[PBEsol] AgLi2AsS4 (I-42m, tetragonal), +1.5% biaxial strain in the (100) plane: calculated minimum direct energy gap = 1.532 eV
[r²SCAN] orthorhombic barium disilicide: calculated minimum direct energy gap = 1.146 eV; vs experimental value: BaSi2 (Pnma): smallest direct gap 1.39 eV (film, 500 nm, 295 K, direct absorption edge from photocurrent spectrum)
[HSE12s] 2H-BaNiO3 (P63/mmc), +0.75% biaxial strain in the (10-10) plane: calculated minimum direct energy gap = 3.505 eV
[AM05] YGa3N4 (R3m, rhombohedral): calculated minimum direct energy gap = 1.546 eV
[HSE06] Ga3InP3As (R3m, rhombohedral), -1% biaxial strain in the (0001) plane: calculated minimum direct energy gap = 1.187 eV, total energy per atom referenced to zero strain = 2.443 meV atom⁻¹, mean in-plane stress σ∥ (positive = tensile) = -1.783 GPa
[DD-PBE0] 3C-silicon carbide, +2.25% shear strain between [110] and [001]: calculated minimum direct energy gap = 5.561 eV; vs experimental value: unstrained SiC (3C, F-43m): smallest direct gap 6.0 eV (298 K)
[M06-HF] full-Heusler AuBa2Sb: calculated minimum direct energy gap = 5.431 eV
[HSE06] Al2In2NAs3 (P-4m2, tetragonal): calculated minimum direct energy gap = 0.487 eV
[r²SCAN] GaInB2P4 (Amm2, orthorhombic): calculated minimum direct energy gap = 0.674 eV
[WC] SnGe2Si5 (R3m, rhombohedral) (remark: doubtful: the gap is so narrow that the bands may be crossed or inverted): calculated minimum direct energy gap = 0.326 eV
[HSE06] Al4P3Sb (P3m1, trigonal), on the lattice of Ga4P3Sb: calculated minimum direct energy gap = 1.088 eV
[PBEsol+D3] lithium telluride (P4/nmm, tetragonal): calculated minimum direct energy gap = 2.402 eV
[r²SCAN+D3(BJ)] Sc4Se3STe2 (C2, monoclinic): calculated minimum direct energy gap = 1.372 eV
[r²SCAN+D3(BJ)] At2I (C2): calculated minimum direct energy gap = 1.046 eV
[HSE06] AlIn6P4As3 (R3m, rhombohedral): calculated minimum direct energy gap = 1.113 eV, mh* (harmonic average over directions) = 0.184 m_e
[r²SCAN] CdK2Cs2P2 (R-3m, rhombohedral): calculated minimum direct energy gap = 1.224 eV
[HSE06] AgNa3Cs2F6 (C2, monoclinic): calculated minimum direct energy gap = 4.734 eV
[r²SCAN+SOC] AlGa2InSb4 (I-4, tetragonal): calculated minimum direct energy gap = 0.467 eV
[PBE0-1/3] pseudocubic Si3P4 (P-43m): calculated minimum direct energy gap = 2.220 eV
[HSE06] Mo2SSeTe2 (R3m), +2.4% biaxial strain in the (0001) plane, other dimensions held: calculated minimum direct energy gap = 1.069 eV
[HSE06] Pb3HgS2Se2 (R3m): calculated minimum direct energy gap = 1.183 eV
[PBEsol+D3(BJ)] ZnMgO2 (P4/mmm, tetragonal): calculated minimum direct energy gap = 3.025 eV; vs experimental value: ZnMgO2 (alloy, P63mc): band gap 4.5 eV (film)
[ωB97X] C2F4S2 (P21/c, monoclinic): calculated minimum direct energy gap = 9.835 eV
[mBEEF] Zn2Hg2CdSe5 (Imm2, orthorhombic): calculated minimum direct energy gap = 0.429 eV